Simulation summary

According to r2SCAN+rVV10, Ga2 Na1 Te3 Tl1 [No. 12] has a magnetic moment per atom of 0.00 Bohr magnetons per atom.
At the DFT-HSE06 level, delafossite CuInO2 [R-3m] shows a calculated band gap E_g of 1.71 eV.
According to DFT-HSE06, Ba12 Hf6 O36 Ti1 Zr5 [No. 164] has a calculated band gap E_g of 4.21 eV.
According to DFT-r2SCAN, the (11-1) surface of LiBa4Ge2ON5 [P1] has an E_surf of 0.76 J/m^2.
According to DFT-HSE06, La1 O6 Sb1 Si1 [No. 188] has a calculated band gap E_g of 5.79 eV.
According to DFT-PBEsol, LiNb2Zn [P4/nmm] has a cell volume per atom of 16.6 Å^3/atom.
At the r2SCAN+rVV10 level, Li1 O6 Ti1 W1 Zn1 [No. 2] shows a crystal density of 6.47 g/cm³, an energy above the convex hull of competing phases of 43 meV/atom and a cohesive energy of 5.87 eV atom⁻¹.
At the Boltzmann equation in PBEsol level, Cs4 Ni1 P3 Pd1 Sb1 [No. 38] (temperature: 300) shows an isotropic average of κ_ph at room temperature from the Peierls-Boltzmann equation at the PBEsol level of 0.25 W/(m K), a phonon thermal conductivity κ_ph in the direction where it is lowest, from the Boltzmann equation with the PBEsol functional at room temperature of 0.17 W/(m K), a lattice thermal conductivity anisotropy κ_max/κ_min at room temperature (PBEsol, BTE) of 1.72, a phonon ⟨Γ/ω⟩ at room temperature (PBEsol, BTE) of 7.20 % and a coherence fraction κ_C/κ_L at room temperature (PBEsol, BTE) of 51.34 %.
At the DFT-r2SCAN level, Fe9Ga2Ge3Te8 [P-6m2] shows a compression modulus of 32 GPa.
At the r2SCAN+rVV10 level, the (120) surface of SnGeS2 [Pmn21] shows an E_surf of 0.44 J/m^2.
According to r2SCAN+rVV10, Ba2 In1 Se5 Tb1 [No. 36] has a crystal density of 5.85 g/cm³ and an energy above the convex hull of competing phases of -10 meV/atom.
At the DFT-r2SCAN level, Sn3 Yb1 [No. 221] shows a compression modulus of 55 GPa.
At the DFT-r2SCAN level, the (111) anti-bixbyite magnesium nitride surface shows a VBM depth below vacuum of 3.51 eV.
At the DFT-PBEsol level, In3 S4 [No. 156] shows a shear modulus G of 23 GPa and an E of 61 GPa.
At the r2SCAN+rVV10 level, AlSi2P [R3m] shows a crystal density of 2.32 g/cm³, an energy above the convex hull of competing phases of 81 meV/atom and a cohesive energy of 4.51 eV atom⁻¹.
At the Meep, on r2SCAN with the gap of HSE06 level, Al4 Be20 Co4 Ru1 Si1 [No. 160] (remark: a lower bound) shows a WGP extinction ratio at 365 nm of 67.6 dB.
According to DFT-r2SCAN, PmPd7H2 [Fm-3m] has a cell volume per atom of 13.5 Å^3/atom.
According to DFT-r2SCAN, lanthanum metaborate [No. 146] (temperature: 300) has a maximum directional lattice thermal conductivity at room temperature from the Boltzmann transport equation with r2SCAN of 16.88 W/(m K), an isotopically pure average lattice thermal conductivity at room temperature (r2SCAN, BTE) of 16.27 W/(m K), a Γ_4ph/Γ_total of heat-carrying phonons at room temperature (r2SCAN, BTE) of 2.7 %, a r2SCAN BTE mean free path Λ_50 at 50% thermal conductivity accumulation at room temperature of 117.4 nm, a BTE-calculated LTC along the a axis at room temperature using r2SCAN of 15.76 W/(m K) and a b-axis κ_l at room temperature obtained by solving the BTE with the r²SCAN functional of 15.76 W/(m K).
At the r2SCAN+rVV10 level, HgCdSn2P4 [I-4] shows a cell volume per atom of 25.2 Å^3/atom.
According to DFT-HSE06, Hf2ZrO3 [P-62m] has a calculated band gap E_g of 0.26 eV.
At the r2SCANh level, Al2 Ga4 P4 S3 [No. 44] shows a static dielectric constant ε_0 of 9.2.
According to DFT-r2SCAN, cubic Laves phase LuCo2 [Fd-3m] has a formation enthalpy of -0.20 eV atom⁻¹.
At the DFT-r2SCAN level, Ga1 Os1 P1 [No. 41] shows a compression modulus of 184 GPa.
According to DFT-PBEsol, chromium diboride [No. 166] has a shear modulus G of 251 GPa and an E of 588 GPa. As measured, CrB2 (P6/mmm) has a shear modulus of 175 GPa (single crystal, 300 K, rectangular parallelepiped resonance) and a Young's modulus of 422.5 GPa (single crystal, 300 K, rectangular parallelepiped resonance).
At the HSE06, on the structure from r2SCANh level, rhombohedral lanthanum aluminate shows a HSE06 electronic dielectric constant of 4.18. Experiment gives it an electronic permittivity of 4.51 (perovskite, single crystal, FTIR reflectivity with factorized TO-LO fit).
According to DFT-HSE06, SnGeTeSe [P21/m] has a calculated band gap E_g of 0.59 eV.
According to r2SCANh, 10H-silicon carbide [No. 156] has a magnetic moment per atom of 0.00 Bohr magnetons per atom.
At the DFT-HSE06 level, In4 Na16 Si1 Te12 [No. 197] shows a cell volume per atom of 30.4 Å^3/atom.
According to DFT-r2SCAN, Li1 N16 Si8 Ta1 W3 [No. 160] has a magnetic moment per atom of 0.00 Bohr magnetons per atom.
According to DFT-HSE06, K4 Pt3 S5 [No. 193] has a calculated smallest valence-to-conduction band separation at the same k-point of 2.58 eV.
According to DFT-r2SCAN, B2 Nb1 Ta2 [No. 65] has a crystal density of 12.54 g/cm³, an energy above the convex hull of competing phases of 0 meV/atom, a cohesive energy of 7.68 eV atom⁻¹ and a DOS at E_F of 0.25 per eV per atom.
At the DFT-r2SCAN level, B1 Ga7 N8 [No. 8] shows a magnetic moment per atom of 0.00 Bohr magnetons per atom.